SOGGA predicts that Hf3Ta2CrN6 in P3m1, #156 has an E_f of -1.41 eV per atom.
Stillinger-Weber (force field) predicts that ordered Cd0.4Zn0.6Te in I-4m2, #119 has a shear modulus (VRH average) of 20.06 GPa, a Young's modulus (Voigt–Reuss–Hill average) of 52.88 GPa, an elastic stiffness coefficient c11 of 83.02 GPa, an elastic stiffness coefficient c12 of 29.13 GPa, an elastic stiffness coefficient c13 of 36.25 GPa and an elastic stiffness coefficient c33 of 67.70 GPa.
HSE gives Pb2MnMoO6 in I4/m (remark: doubtful) a maximum local spin moment of 3.666 μB.
GGA-PBEsol gives CoNiAl3 in Imm2, #44 (-1% biaxial strain in the (100) plane) an atomic volume of 12.8 Å³/atom.
HISS gives Cr2VNb2N5 in P1, #1 (Cm order) a magnetic moment per atom of 0.68 Bohr magnetons per atom.
MEAM (force field) gives L10 NiFe (+2.25% uniaxial strain along [110]) a minimum optical phonon frequency ω_min at the Γ point (imaginary modes negative) of 154.1 cm^-1.
GGA-PBEsol predicts that silicon dioxide (SiO2) in C2/m, #12 has a theoretical smallest direct gap of 5.599 eV. When SiO2 (P42/mnm) is measured, the optical gap is 8.75 eV (single crystal, 290 K, optical absorption threshold).
r²SCAN predicts that HfTaAg in P4/nmm, #129 has a mean density of states in a window of roughly ±0.2 eV centred on EF of 0.785 states/eV per atom.
r²SCAN gives Fe7Ni in Pmmm, #47 (-0.75% biaxial strain in the (001) plane) a longest Ni–neighbour distance in the first coordination sphere of 2.474 Å and a lattice strain Δd/d0 of the (001) planes of 0.595 %.
GGA-PBEsol predicts that La2CdPtO6 in R-3, #148 (-1.2% uniaxial strain along [1-100]) has an elastic strain energy of 0.655 meV per atom and a uniaxial stress (tension positive) of -1.157 GPa.
DFT-LDA gives Pb3AsClBr2 in P4/mmm (remark: doubtful: differences from other cells or methods may come from unequal k-meshes, smearings or other settings) an elastic stiffness coefficient c44 of 9.20 GPa.
GGA-PBEsol predicts that SrPtGa6 in P4/mmm, #123 has an atomic volume of 19.2 Å³/atom.
GGA-PBEsol predicts that Ti2Cr in I4/mmm (+3% biaxial strain in the (001) plane) has a mean density of states in a window of roughly ±0.2 eV centred on EF of 1.838 states/eV per atom, an average vF of 2.307 10⁵ m/s, an elastic strain energy of 18.73 meV per atom and an average in-plane stress (σxx + σyy)/2 (tensile > 0) of 6.306 GPa.
r²SCAN predicts that NaCuNiSe2 in Cm, #8 has a mean density of states in a window of roughly ±0.4 eV centred on EF of 0.751 states/eV per atom.
PBEsol+SOC predicts that C14H16Cu2N8S4 in P-1, #2 (at 1.5 GPa) has a maximum local spin moment of 0.418 μB and a largest single-atom μ_orb (magnitude) of 0.021 μB.
PBE0 gives Sn3SiS4Se4 in P2/m, #10 a theoretical bandgap energy of 2.07 eV.
r²SCAN predicts that NbW7 in P4/mmm, #123 (+3.6% uniaxial strain along [110]) has a mean density of states in a window of roughly ±0.2 eV centred on EF of 0.351 states/eV per atom, an elastic strain energy of 26.09 meV per atom and a uniaxial stress (tension positive) of 13.81 GPa.
rVV10 gives OsS2I12 in C2/m, #12 (remark: without LO-TO splitting) a maximum zone-center phonon frequency (no LO-TO splitting) of 285 cm^-1.
r²SCAN predicts that Ni2AuAl in P4/mmm, #123 has an E_f of -0.33 eV per atom.
r²SCAN predicts that Rb3KHg2Pb2 in Pm, #6 has a shear modulus (VRH average) of 6.12 GPa, a Young's modulus (Voigt–Reuss–Hill average) of 15.80 GPa, a νH of 0.291, a longitudinal wave velocity of the polycrystalline aggregate of 1.945 km/s and a transverse sound velocity vt of the polycrystalline aggregate of 1.056 km/s.
GGA-PBEsol predicts that Nb11W in Immm (+1.5% uniaxial strain along [010]) has a theoretical bandgap energy of 0.00 eV.
LDA (VWN) predicts that Rb2ScRuO6 in Fm-3m, #225 has a mean density of states in a window of roughly ±0.2 eV centred on EF of 0.402 states/eV per atom.
SevenNet-l3i5+D3(BJ) (machine-learned potential) gives AuScO2 in R-3m a shear modulus (VRH average) of 34.03 GPa, a Young's modulus (Voigt–Reuss–Hill average) of 94.34 GPa, an elastic stiffness coefficient c11 of 176.7 GPa, an elastic stiffness coefficient c12 of 79.92 GPa, an elastic stiffness coefficient c13 of 121.5 GPa and an elastic stiffness coefficient c33 of 332.8 GPa.
HSE06+D3(BJ) gives TaPt3Se8 in C2/m, #12 (+0.8% uniaxial strain along [001]) a mean density of states in a window of roughly ±0.4 eV centred on EF of 0.231 states/eV per atom, an elastic strain energy of 0.445 meV per atom and a uniaxial stress (tension positive) of 0.831 GPa.
TASK predicts that ordered Sn0.125Ge0.125Si0.75 in I-4, #82 (+2.4% biaxial strain in the (100) plane) has a conduction-band effective mass of 0.27 m_e.
evGW0@r2SCAN predicts that CsAlS2 in C2/c (-0.75% uniaxial strain along [010]) has a theoretical smallest direct gap of 5.654 eV.
GGA-PBEsol predicts that Ir7Co in I4/mmm, #139 has a crystallographic density Dx of 21.27 g/cc, a mean nearest-neighbour distance of 2.686 Å, a unit-cell edge length a of 5.371 Å, a cell parameter along the c axis of 7.600 Å and an Ir-site bond length averaged over the 12 nearest neighbours of 2.686 Å.
r²SCAN predicts that CoIr3Ge2 in P-6m2, #187 (at 2 GPa) has a mean density of states in a window of roughly ±0.2 eV centred on EF of 0.578 states/eV per atom.
HSE predicts that Sr3WS6 in C2/m, #12 has a theoretical bandgap energy of 1.05 eV.
r2SCAN+SOC gives Hf2VRu in P4/mmm (remark: not the ground state) a mean density of states in a window of roughly ±0.2 eV centred on EF of 0.540 states/eV per atom, a maximum local spin moment of 2.047 μB and a largest single-atom μ_orb (magnitude) of 0.092 μB.
DFT-LDA predicts that CoPt5Si3 in I-4m2 has a mean density of states in a window of roughly ±0.2 eV centred on EF of 0.238 states/eV per atom.
MS0 gives Mo6AlSi in P4/mmm, #123 an E_f of 0.11 eV per atom.